CdHgSe2 (R3m) / PET-OMAD-S (machine-learned potential) / cell volume per atom: 28.5 Å^3/atom
body-centered cubic rubidium, (111) plane strained biaxially by +2.4% / MACE-MPA-0 (machine-learned potential) / cell volume per atom: 90.1 Å^3/atom; vs experiment: unstrained Rb (Im-3m): volume 88.70 Å³/atom (90 K, diffraction)
Ta (Im-3m), at 4.5 GPa / MACE-MPA-0 (machine-learned potential) / cell volume per atom: 17.9 Å^3/atom; vs experiment: Ta (Im-3m) at ambient pressure: volume 18.01 Å³/atom (diffraction)
Cr (Im-3m), at 8 GPa / MEAM (force field) / cell volume per atom: 11.5 Å^3/atom; vs experiment: Cr (Im-3m) at ambient pressure: volume 11.99 Å³/atom (diffraction)
TiCuCoAl (P4mm) / PET-OMat-S (machine-learned potential) / cell volume per atom: 13.1 Å^3/atom
TaPd2 (Immm) / optB88-vdW / cell volume per atom: 15.9 Å^3/atom; vs experiment: volume 15.36 Å³/atom (diffraction)
TiP-type ZrAs (P63/mmc) / DFT-PBEsol / cell volume per atom: 19.9 Å^3/atom; vs experiment: volume 20.16 Å³/atom (diffraction)
B2 MgLa (Pm-3m) / DFT (LDA) / cell volume per atom: 28.8 Å^3/atom; vs experiment: volume 31.05 Å³/atom (diffraction)